DFT results

When γ-MoC in P-6m2 (+3.6% shear strain between [0001] and [11-20]) is calculated with r²SCAN, the electronic DOS in a window of about ±0.2 eV centered on the Fermi energy is 0.200 states/eV per atom, the mean carrier speed at the Fermi energy is 5.782 10⁵ m/s, the energy difference ΔE with respect to the unstrained lattice is 11.06 meV atom⁻¹ and the shear stress is 9.484 GPa.
We ran r²SCANh on MgScAlTe$_{4}$ in I$\bar{4}$ (+0.5% strain applied along the [110] axis) and found that its computed E$_{gap}$ is 2.23 eV.
We ran r²SCAN on Hf3GeN in Cmcm (+1.6% biaxial strain in the (100) plane, other dimensions held) and found that its computed E$_{gap}$ is 0.00 eV.
When Na$_{3}$PS$_{4}$ in Pmn2$_{1}$ (lattice parameters set to Na$_{3}$PSe$_{4}$ values) is calculated with r²SCAN, the computed direct gap E$_{g}$,dir is 3.012 eV. As measured, unstrained Na3PS4 (P-421c) has a band gap of 4.05 eV (powder, UV-vis diffuse reflectance).
When low quartz (SiO$_{2}$) is calculated with optB86b-vdW (remark: doubtful: it includes the strain energy of another functional's geometry), the relative energy E$_{rel}$ (reference: I41/amd structure) is -70.72 meV atom⁻¹.
We ran PBEsol on Ru$_{2}$Ir$_{3}$Co in Amm2 and found that its formation energy per atom is 0.01 eV atom⁻¹.
We ran LDA on IrCo$_{2}$NiGe$_{4}$ in Pm and found that its electronic DOS in a window of about ±0.2 eV centered on the Fermi energy is 0.468 states/eV per atom.
We ran PET-OMat-S (machine-learned potential) on Fe2CoNiB4 in Amm2 (+1% biaxial strain in the (010) plane, other dimensions held) and found that its energy difference ΔE with respect to the unstrained lattice is 3.146 meV atom⁻¹ and its average in-plane stress (σ$_{xx}$ + σ$_{yy}$)/2 (tensile > 0) is 6.249 GPa.
When Cu$_{12}$InSn$_{2}$ in I4/m is calculated with r²SCAN, the crystallographic density D$_{x}$ is 9.153 g/cc, the nearest-neighbor distance averaged over all atoms is 2.584 Å, the length of lattice vector a is 6.044 Å, the lattice parameter c is 11.07 Å and the mean distance d$_{avg}$ of the 12 nearest atoms from the Cu site is 2.667 Å.
When Co3Ge2Se2 in R-3m (on the lattice of Co3Ge2S2) is calculated with LDA, the electronic DOS in a window of about ±0.2 eV centered on the Fermi energy is 0.640 states/eV per atom.
When Cu4PbSiS4Se2 in Cm is calculated with r²SCAN, the mean distance d$_{avg}$ of the 4 nearest atoms from the Si site is 2.244 Å.
We ran HISS on TiNb15 in Pm-3m (+1.6% biaxial strain in the (110) plane) and found that its electronic DOS in a window of about ±0.4 eV centered on the Fermi energy is 1.125 states/eV per atom, its energy difference ΔE with respect to the unstrained lattice is 1.664 meV atom⁻¹ and its average in-plane stress (σ$_{xx}$ + σ$_{yy}$)/2 (tensile > 0) is -0.438 GPa.
When TiAuAl in P6$_{3}$/mmc (+1.5% biaxial (10$\bar{1}$0) strain at constant perpendicular cell length) is calculated with LDA+SOC, the computed E$_{gap}$ is 0.00 eV.
We ran WC on Mg$_{2}$PbSnSe$_{4}$ in Pmm2 and found that its hole conductivity effective mass (directional harmonic mean) is 0.302 mₑ.
We ran MACE-MPA-0 (machine-learned potential) on ordered Hf$_{0.75}$Ti$_{0.25}$TaSi in Amm2 and found that its volume per atom is 17.0 Å^3/atom.
When AlAsO$_{4}$ in C222$_{1}$ is calculated with HSE06, the volume per atom is 16.1 Å^3/atom. In the lab, AlAsO4 (P3121) shows a volume of 13.63 Å³/atom (293 K, diffraction).